According to MS0, CsCl-type TiAu (at 2.5 GPa) has a DOS near E_F (about ±0.2 eV) of 0.675 states/eV per atom, a mean magnitude of the group velocity on the Fermi surface of 4.011 10⁵ m/s, a spin polarization around the Fermi energy of 12.32 % and a maximum local spin moment of 0.800 μB. Experiment gives TiAu (Pmma) an ordered moment of 0.15 μB (for Ti, at 2 K, by neutron diffraction, on a polycrystal).
At the r2SCAN level, cubic TaRuPd₄ (F-43m, #216) shows a DOS near E_F (about ±0.2 eV) of 0.639 states/eV per atom, a spin polarization around the Fermi energy of -11.77 %, an arithmetic mean of the Voigt and Reuss shear moduli of 82.71 GPa, a Young's modulus E in the Hill approximation of 218.9 GPa, an elastic tensor component C11 of 307.4 GPa and an elastic tensor component C12 of 156.4 GPa.
According to BLYP, MoWCo4Ni2 (Cmmm) (-2.4% biaxial strain in the (010) plane) has a DOS near E_F (about ±0.2 eV) of 1.126 states/eV per atom.
At the PBEsol level, PbSi3C2Ge2 (P-4m2) shows a DOS near E_F (about ±0.2 eV) of 0.178 states/eV per atom.
According to LDA (VWN), cubic MnIrCoGe (F-43m, #216) has a DOS near E_F (about ±0.2 eV) of 0.308 states/eV per atom, a mean magnitude of the group velocity on the Fermi surface of 5.044 10⁵ m/s, a spin polarization around the Fermi energy of 78.28 % and a maximum local spin moment of 3.238 μB.
At the rMS-RPBEl level, tetragonal LuPb (I4₁/amd, #141) (on the lattice of UPb) shows a DOS near E_F (about ±0.2 eV) of 0.376 states/eV per atom and a mean magnitude of the group velocity on the Fermi surface of 5.048 10⁵ m/s.
At the r2SCAN level, tetragonal Ca₂MgPt₄Ge₃ (P-4m2, #115) (-3% biaxial strain in the (110) plane) shows a DOS near E_F (about ±0.2 eV) of 0.424 states/eV per atom and an average in-plane normal stress (+ tensile, − compressive) of -0.740 GPa.
According to v2-sregTM, orthorhombic Mo₂IrAg₂Pt₃ (Pmm2, #25) (on the lattice of Mo2IrCo2Pt3) has a DOS near E_F (about ±0.2 eV) of 0.832 states/eV per atom.
At the r2SCAN level, cubic Ru₆CoCu (Pm-3, #200) shows a DOS near E_F (about ±0.2 eV) of 1.284 states/eV per atom, a spin polarization around the Fermi energy of 7.45 % and a maximum local spin moment of 1.887 μB.
According to r2SCAN, monoclinic P₃Se₂S₂ (C2/m, #12) has a DOS near E_F (about ±0.2 eV) of 0.363 states/eV per atom.
According to HSE06, trigonal Ti₂SnS₃Se₃ (P3m1, #156) (-1.5% uniaxial strain along [1-100], other dimensions held) has a DOS near E_F (about ±0.2 eV) of 0.066 states/eV per atom.
According to LDA, Ti3Ru (Immm) has a DOS near E_F (about ±0.2 eV) of 1.080 states/eV per atom and a mean magnitude of the group velocity on the Fermi surface of 2.842 10⁵ m/s.
At the HSE06 level, cubic Cr₂Ir (Fd-3m, #227) shows a DOS near E_F (about ±0.2 eV) of 0.473 states/eV per atom.
According to LDA, LaFeGe3 (I4mm) has a DOS near E_F (about ±0.2 eV) of 0.514 states/eV per atom.
According to r2SCAN, PbO2 (Fm-3m) has a DOS near E_F (about ±0.2 eV) of 0.256 states/eV per atom and a mean magnitude of the group velocity on the Fermi surface of 2.118 10⁵ m/s.
According to AM05, IrNi5 (P-62m) (at 8 GPa) has a DOS near E_F (about ±0.2 eV) of 1.597 states/eV per atom, a spin polarization around the Fermi energy of -50.00 % and a maximum local spin moment of 0.681 μB.
At the r2SCAN+rVV10 level, Mo2PtS6 (P-3m1) shows a DOS near E_F (about ±0.2 eV) of 0.255 states/eV per atom.
At the HSE06 level, Sc3AsSeS (Imm2) (-1.5% biaxial strain in the (001) plane) shows a DOS near E_F (about ±0.2 eV) of 0.345 states/eV per atom.
According to PBEsol, tetragonal Zr₂Si (I4/mcm, #140) (+1.2% uniaxial strain along [110]) has a DOS near E_F (about ±0.2 eV) of 0.535 states/eV per atom, an energy difference ΔE with respect to the unstrained lattice of 1.520 meV atom⁻¹ and a uniaxial stress (tension positive) of 2.394 GPa.
At the LDA (VWN) level, cubic K₂LaRuO₆ (Fm-3m, #225) shows a DOS near E_F (about ±0.2 eV) of 0.454 states/eV per atom.
At the r2SCAN level, monoclinic NbWGe₂Si₂ (C2/m, #12) (at 2.5 GPa) shows a DOS near E_F (about ±0.2 eV) of 0.240 states/eV per atom.
At the LAK level, orthorhombic NbWO₄ (Cmmm, #65) shows a DOS near E_F (about ±0.2 eV) of 0.484 states/eV per atom.
At the LDA level, SnTe2 (R-3m) shows a DOS near E_F (about ±0.2 eV) of 0.697 states/eV per atom and a mean magnitude of the group velocity on the Fermi surface of 5.862 10⁵ m/s.
According to r2SCAN, CdAg3 (P63/mmc) (-0.75% biaxial strain in the (0001) plane) has a DOS near E_F (about ±0.2 eV) of 0.235 states/eV per atom, an energy difference ΔE with respect to the unstrained lattice of 0.603 meV atom⁻¹ and an average in-plane normal stress (+ tensile, − compressive) of -0.750 GPa.
According to HSE06, A15 V3Sn (Pm-3n) (-1.2% uniaxial strain along [111]) has a DOS near E_F (about ±0.2 eV) of 0.810 states/eV per atom, an energy difference ΔE with respect to the unstrained lattice of 0.033 meV atom⁻¹ and a uniaxial stress (tension positive) of -0.227 GPa.
According to optPBE-vdW, orthorhombic Ca₂Al₃Ga₅ (Amm2, #38) (+1% biaxial strain in the (010) plane) has a DOS near E_F (about ±0.2 eV) of 0.239 states/eV per atom, an energy difference ΔE with respect to the unstrained lattice of 1.158 meV atom⁻¹ and an average in-plane normal stress (+ tensile, − compressive) of 0.996 GPa.
At the r2SCAN+SOC level, hexagonal CrSn₂ (P6₂22, #180) (+1.5% biaxial strain in the (0001) plane) shows a DOS near E_F (about ±0.2 eV) of 0.635 states/eV per atom, a maximum local spin moment of 3.485 μB and a highest atom-resolved orbital moment m_L in absolute value of 0.018 μB.
According to HSE06, cubic AsTe (Fm-3m, #225) (+1.2% shear strain between [001] and [110]) has a DOS near E_F (about ±0.2 eV) of 0.469 states/eV per atom and a mean magnitude of the group velocity on the Fermi surface of 16.47 10⁵ m/s.
At the r2SCAN level, β-MoGe₂ (I4/mmm, #139) (-0.8% uniaxial strain along [110]) shows a DOS near E_F (about ±0.2 eV) of 0.163 states/eV per atom, a mean magnitude of the group velocity on the Fermi surface of 4.238 10⁵ m/s, an energy difference ΔE with respect to the unstrained lattice of 1.249 meV atom⁻¹ and a uniaxial stress (tension positive) of -3.037 GPa.
At the PBEsol level, Sc2Ni2Zn (Immm) (-2.25% biaxial strain in the (010) plane) shows a DOS near E_F (about ±0.2 eV) of 0.660 states/eV per atom, an energy difference ΔE with respect to the unstrained lattice of 10.13 meV atom⁻¹ and an average in-plane normal stress (+ tensile, − compressive) of -4.550 GPa.
According to r2SCAN+D3(BJ), rhombohedral PdCu₂In₂ (R-3m, #166) has a DOS near E_F (about ±0.2 eV) of 0.245 states/eV per atom.
At the HSE06 level, tetragonal Pb₂Cd₃SeTe₄ (I4mm, #107) shows a DOS near E_F (about ±0.2 eV) of 0.136 states/eV per atom.